First-principles data

When Au (Fm-3m) is measured, the volume is 16.88 Å³/atom (293 K, diffraction). PET-OMAD-S (machine-learned potential) gives gold a volume per atom of 16.9 Å³ per atom.

DFT-LDA gives ZrCo2Si2 (space group I4/mmm, no. 139) a volume per atom of 12.9 Å³ per atom.

GGA-PBE predicts that AlBN2 (space group P-4m2, no. 115) has a volume per atom of 8.2 Å³ per atom.

DFT-LDA predicts that ordered Ta0.5Nb0.5C (space group P4/mmm, no. 123) has a volume per atom of 10.9 Å³ per atom.

Measurements on LuS (Fm-3m) find a volume of 19.21 Å³/atom (diffraction). PET-OMat-S (machine-learned potential) predicts that rock-salt LuS (space group Fm-3m) has a volume per atom of 19.4 Å³ per atom.

Experiment gives unstrained BP (F-43m) a volume of 11.77 Å³/atom (diffraction). r²SCAN gives zinc-blende boron phosphide (space group F-43m, no. 216) (ε_biax = +1.5% in the (110) plane) a volume per atom of 12.0 Å³ per atom.

LAK predicts that Zn2STe (space group P-4m2) (+1.5% biaxial strain in the (001) plane) has a volume per atom of 25.4 Å³ per atom.

In experiments on BaS (Fm-3m), the volume is 32.58 Å³/atom (diffraction). GGA-PBE predicts that rock-salt barium sulfide has a volume per atom of 33.4 Å³ per atom.

Measurements on Ag (Fm-3m) find a volume of 16.87 Å³/atom (diffraction). DFT-LDA predicts that silver has a volume per atom of 16.2 Å³ per atom.

DFT-LDA predicts that 2H-CuYO2 (space group P63/mmc, no. 194) has a volume per atom of 14.6 Å³ per atom.

PET-OMat-S (machine-learned potential) gives TiMoVC2 (space group R3m) a volume per atom of 11.2 Å³ per atom.

Measurements on CuGaO2 (R-3m) find a volume of 11.32 Å³/atom (diffraction). PET-OMAD-S (machine-learned potential) predicts that 2H-CuGaO2 (space group P63/mmc) has a volume per atom of 10.9 Å³ per atom.

PET-OMat-S (machine-learned potential) predicts that InSc2N3 (space group I4/mmm, no. 139) (ε_biax = -0.75% in the (001) plane) has a volume per atom of 12.0 Å³ per atom.

PET-OMAD-S (machine-learned potential) gives TaGeSi (space group I4mm, no. 107) a volume per atom of 15.1 Å³ per atom.

Experiment gives HfIr3 (Pm-3m) a volume of 15.13 Å³/atom (diffraction). r²SCAN predicts that HfIr3 (space group Pm-3m) has a volume per atom of 15.3 Å³ per atom.

PET-OMAD-S (machine-learned potential) predicts that CsCl-type CaPd (space group Pm-3m) has a volume per atom of 20.8 Å³ per atom.